Calculated properties

## Ag3Co (Pmm2), uniaxially strained by +3% along [100]
PW91 results
calculated bandgap energy: 0.0 eV

## V3CN2 (C2/m)
PET-OMat-S (machine-learned potential) results
formation enthalpy: -0.9 eV per atom

## W4S5Se3 (P3m1)
HSE06@PBE results
calculated smallest valence-to-conduction band gap at the same k-point: 1.423 eV

## ε-tetramanganese nitride
r2SCAN results
remark: doubtful
volume per atom: 13 Å^3/atom
measured: volume = 11.57 Å³/atom (diffraction)